1. orthorhombic FNSn2 in Pccm: r2SCAN+rVV10 density 5.96 g/cm³, energy above competing phases 150 meV/atom, cohesive energy 3.93 eV/atom, states at Fermi level 0.08 per eV per atom
2. tetragonal hafnium silicon selenide (HfSiSe) in P4/nmm: r2SCAN+rVV10 magnetic moment 0.00 μB/atom
3. Ce2Ta2C3 in C2/m, (001) surface: DFT (r2SCAN) surface energy 1.35 J/m2
4. CuMg2AlSe4 in I-42m: DFT (PBEsol) bulk modulus 58 GPa
5. orthorhombic Ag2Hg2Mg2NaS10Tl3 in C222: DFT (r2SCAN) energy above competing phases 31 meV/atom
6. PdSe in P42/mmc, (001) surface: DFT (r2SCAN) surface energy 0.53 J/m2
7. monoclinic lanthanum vanadate: DFT (r2SCAN) volume 13.9 Å³/atom [measured: volume = 13.90 Å³/atom (293 K, diffraction)]
8. tetragonal Al4Cu3PtTe8 in P-4: r2SCAN+rVV10 formation energy -0.33 eV/atom
9. In3GaO6 in R-3, interstitial Au: the study of a defect (r2SCAN, against HSE06's band edges) defect's formation energy in mid-gap, under the growth that favours it 3.39 eV, mid-gap cost of interstitial Au from its element 3.39 eV
10. CuMoO4-III in P-1: DFT (r2SCAN) formation energy -1.65 eV/atom [measured: formation enthalpy = -226.6 kcal/mol]
11. tetragonal Ba4NaS4Si in I-4: DFT (r2SCAN) bulk modulus 36 GPa
12. rhombohedral lithium indium oxide (LiInO2) in R-3m, hydrogen in an interstitial position: a hydrogen-like model (on r2SCAN+rVV10's band mass) (remark: a hydrogen-like estimate) interstitial hydrogen's donor level below the conduction-band bottom, by HSE06 0.01 eV, defect's deepest level by HSE06, from the nearer band edge 0.01 eV
13. tetragonal AlRe5V3W in I4/mmm, (1 1 4) surface: DFT (LDA) surface energy 3.79 J/m2
14. rhombohedral Al7GaLa7O24Sr in R3, (3-1-21) surface: DFT (r2SCAN) surface energy 1.59 J/m2
15. orthorhombic O7SrTe2 in P2_12_12_1: DFT (r2SCAN) volume 14.9 Å³/atom
16. trigonal AlB26C6MgN20Na in P312: DFT (r2SCAN) calculated band gap 1.48 eV